Simulation summary

InSi2VO8 [I-4m2, tetragonal]
functional: RPBE
calculated energy gap: 0.98 eV

AuZn [Fd-3m, cubic]
functional: DFT-r2SCAN
calculated energy gap: 0.00 eV
experiment: AuZn (CsCl type, Pm-3m): band gap = 0 eV (a metal, no gap)

GeSi3C4 [P3m1, trigonal]
functional: GW (G0W0@PBEsol)
calculated energy gap: 2.76 eV

Ba2ZrSnO6 [P4/mmm, tetragonal], optimized at 8 GPa from an initial P4/mmm cell
functional: DFT-PBEsol
calculated energy gap: 3.90 eV
experiment: BaZr0.5Sn0.5O3 (alloy, Pm-3m) at ambient pressure: band gap = 4.2 eV (UV-vis diffuse reflectance at room temperature)